| Formula | Symmetry | experiment | Theory | Result |
|---|---|---|---|---|
| GdFe3(BO3)4 | R32 | - | r2SCAN+U | formation energy per atom -2.5 eV atom⁻¹ |
| NaMnAsO4 | Pnma | volume = 12.76 Å³/atom (diffraction) | r2SCAN+U | mean atomic volume 13 A^3/atom |